Simulation summary

Task: estimate the HSE06 result for Mg2SeTe [R-3m, No. 166] ((0001) in-plane biaxial strain of -0.8%).
Answer: calculated min. direct gap 2.073 eV

Q: What does HSE06 give for AgAlSiSe4 [I-4, No. 82]?
A: The calculated min. direct gap is 3.237 eV.

Task: estimate the PBEsol result for Hf2CN4 [P-3m1, No. 164] (+2% uniaxial strain parallel to [0001]).
Answer: calculated min. direct gap 2.815 eV

Task: estimate the B1WC result for molybdic anhydride [P63, No. 173] ((10-10) in-plane biaxial strain of +1.2%).
Answer: calculated min. direct gap 3.893 eV
As measured, MoO3 (orthorhombic alpha-MoO3, Pnma) has a smallest direct gap of 3.2 eV (nanostructure, diffuse reflectance spectroscopy).

Q: What does HSE06 give for K2AlGaTe4 [I-42m, No. 121]?
A: The calculated min. direct gap is 2.072 eV, the directionally averaged hole effective mass (harmonic mean) is 0.587 mₑ, the Hill shear modulus is 11.76 GPa, the aggregate Young's modulus Y (VRH) is 29.16 GPa, the elastic tensor component C11 is 29.70 GPa and the elastic tensor component C12 is 12.26 GPa.

Task: estimate the PBE0 result for SnPtS2Se2 [C2/m, No. 12] (-1.6% uniaxial strain parallel to [001]).
Answer: calculated min. direct gap 2.420 eV

Task: estimate the GW (G0W0 from HSE06) result for Sc3AlN4 [Pm-3m, No. 221] (under 15 GPa pressure).
Answer: calculated min. direct gap 1.627 eV

Task: estimate the r²SCAN result for Al7P4Sb3 [R3m].
Answer: calculated min. direct gap 0.854 eV

Q: What does LDA give for Cs4TlBr5 [I4, No. 79]?
A: The calculated min. direct gap is 3.736 eV.

Task: estimate the HSE06+D3(BJ) result for HfPt2S2Se4 [C2/m, No. 12].
Answer: calculated min. direct gap 1.377 eV, directionally averaged hole effective mass (harmonic mean) 0.425 mₑ, Hill shear modulus 29.33 GPa, aggregate Young's modulus Y (VRH) 73.43 GPa and Hill-averaged Poisson ratio 0.252

Task: estimate the HSE12 result for Mg2STe [R3m, No. 160] ((0001) in-plane biaxial strain of +1.5%).
Answer: calculated min. direct gap 2.656 eV

Task: estimate the GW (G0W0 from r²SCAN) result for CaHOI [P63mc, No. 186] (under 1.5 GPa pressure).
Answer: calculated min. direct gap 5.620 eV